According to r2SCAN+rVV10, NiIrCu12 (P-1) has a volume of 11.5 Å³/atom.

At the r2SCAN level, CaZnPH (Cmc21) shows a volume of 16.6 Å³/atom.

At the PBEsol level, KNa4I5 (Immm) shows a volume of 34.9 Å³/atom.

At the OFR2 level, half-Heusler NbCoGe shows a volume of 15.0 Å³/atom.

According to r2SCAN, In3AlP2As2 (Fmm2) has a volume of 25.5 Å³/atom.

In experiments on CaTiF6 (R-3m), the volume is 16.99 Å³/atom (diffraction). According to PBEsol, CaTiF6 (C2/m) has a volume of 17.4 Å³/atom.

According to HSE06, Nb2Co2Cu (P4/mbm) has a volume of 13.8 Å³/atom.

According to PET-MAD-S 1.6 (machine-learned potential), Pt2Au (I4/mmm) has a volume of 16.1 Å³/atom.

According to r2SCAN, AgCuNiSn (P21/m) has a volume of 15.1 Å³/atom.

At the r2SCAN level, Ca2MgAg3 (P-3m1) shows a volume of 22.8 Å³/atom.

At the PET-OMAD-S (machine-learned potential) level, FePSe (P2_1/c) shows a volume of 14.0 Å³/atom.

According to optB88-vdW, Cs2TaCl4I2 (I4/mmm) has a volume of 34.0 Å³/atom.

As measured, PtSn (P63/mmc) has a volume of 19.78 Å³/atom (diffraction). According to r2SCAN, hexagonal PtSn has a volume of 20.3 Å³/atom.

According to r2SCAN, Rb2AlInBi2H2 (Pm) has a volume of 29.7 Å³/atom.

At the PET-OMAD-S (machine-learned potential) level, Zn2InSb2 (P-3m1) shows a volume of 24.1 Å³/atom.

According to r2SCAN, Lu3ScC2F4 (Cm) has a volume of 13.3 Å³/atom.

In the lab, AuCu3 (Pm-3m) shows a volume of 13.08 Å³/atom (diffraction). According to r2SCAN, AuCu3 (Pmmm) has a volume of 13.1 Å³/atom.

At the r2SCAN level, Mn2Ta2O7 (C2/m) (remark: not the ground state) shows a volume of 14.2 Å³/atom.

According to PET-OMat-S (machine-learned potential), Ba2CdAsP (Ima2) has a volume of 32.5 Å³/atom.

At the HSE06 level, Hf3InP (Cmcm) shows a volume of 20.8 Å³/atom.

At the HSE12s level, Rb2LiTiCl6 (P-3m1) shows a volume of 26.8 Å³/atom.

At the PBEsol level, Ru2CoNi3 (P3m1) shows a volume of 11.6 Å³/atom.

At the PBEsol level, B4P3As (P3m1) shows a volume of 12.1 Å³/atom.

At the PET-OMat-S (machine-learned potential) level, La4RhAg3 (Pmm2) shows a volume of 27.8 Å³/atom.